First-principles data

Compound	Symmetry	System	Functional	Result	measured
NiAs-type chromium monotelluride	-	-	DFT-PBE	atomic volume 23.3 A^3/atom	volume 21.31 Å³/atom (diffraction)
Y2MnFeO6	Fm-3m	-	DFT (LDA)	net spin moment 0.70 μB per atom	-
SiGe	P-6m2	external pressure of 2 GPa	DFT-HSE06	calculated smallest direct gap 0.902 eV	-
VWO5	I4mm	-	DFT-r2SCAN	atomic volume 16.6 A^3/atom	-